Calculated properties

wurtzite magnesium monoxide | MACE-MPA-0+D3(BJ) (machine-learned potential) | volume 11.8 Å³ per atom [measured: MgO (Fm-3m): volume = 9.44 Å³/atom (diffraction)]
trigonal Te (P3121) | PBE+D3 | volume 32.9 Å³ per atom [measured: volume = 34.00 Å³/atom (diffraction)]
MoSi2-type TaNi2, (100) in-plane biaxial strain of +2.25% | EAM (force field) | volume 12.7 Å³ per atom [measured: unstrained TaNi2 (I4/mmm): volume = 13.23 Å³/atom (diffraction)]
2H-silver gallate, (0001) in-plane biaxial strain of -3.6% | PBE | volume 11.8 Å³ per atom [measured: unstrained AgGaO2 (Pna21): volume = 13.59 Å³/atom (293 K, diffraction)]
Ge3 Hf3 N8 (P-6) | r2SCAN | volume 14.6 Å³ per atom
MgScYO4 (Aem2), at 6 GPa | PBE | volume 11.6 Å³ per atom
Sr2TiSnO6 (I4/m) | PBEsol | volume 12.5 Å³ per atom
As3 In6 P2 Sb1 (P3m1), (0001) in-plane biaxial strain of +2% | r2SCAN | volume 23.6 Å³ per atom
GeSi2N4 (Pm), +1.2% biaxial strain in the (001) plane | PBEsol | volume 11.2 Å³ per atom
C54 niobium disilicide | PBE | volume 14.8 Å³ per atom [measured: NbSi2 (P6222): volume = 14.60 Å³/atom (diffraction)]
Mo1 Re1 S8 W2 (P-6m2), pressurized to 1.5 GPa | rev-vdW-DF2 | volume 17.4 Å³ per atom
cassiterite (tin(IV) oxide), (001) in-plane biaxial strain of +0.8% | r2SCAN | volume 12.2 Å³ per atom [measured: unstrained SnO2 (P42/mnm): volume = 11.91 Å³/atom (diffraction)]
Ni1 P1 Ti4 (P4/mcc), (100) in-plane biaxial strain of +0.75% | PET-OMat-S (machine-learned potential) | volume 14.8 Å³ per atom
ordered GaAs0.75Sb0.25 (Pmm2) | PBEsol | volume 24.1 Å³ per atom
Ag1 H2 O2 P1 (C2/m) | PBE+D3(BJ) | volume 13.2 Å³ per atom
WC-type molybdenum mononitride (P-6m2) | MACE-MPA-0 (machine-learned potential) | volume 9.9 Å³ per atom [measured: MoN (P63mc): volume = 10.01 Å³/atom (diffraction)]
Ni1 V2 (Fm-3m), pressurized to 12 GPa | PET-OMat-S (machine-learned potential) | volume 13.5 Å³ per atom
rock-salt PbSe (Fm-3m), -1% uniaxial strain along [111] | PBE | volume 30.0 Å³ per atom [measured: unstrained PbSe (Fm-3m): volume = 28.67 Å³/atom (298 K, diffraction)]
double perovskite barium magnesium tungstate (Fm-3m), (001) in-plane biaxial strain of -0.8% | PBEsol | volume 13.0 Å³ per atom [measured: unstrained Ba2MgWO6 (Fm-3m): volume = 13.35 Å³/atom (diffraction)]
PtCoAl4 (I422) | MACE-MPA-0 (machine-learned potential) | volume 15.1 Å³ per atom
As1 Bi1 Na6 (P4/mmm) | PBE | volume 25.8 Å³ per atom
Cu3 Ni1 (Cmmm), pressurized to 1.5 GPa | EAM (force field) | volume 11.7 Å³ per atom
PbHgZn3S5 (R3m) | LDA | volume 22.6 Å³ per atom
ordered Hf0.5Ti0.5O2 (I-4m2) | revPBE | volume 13.3 Å³ per atom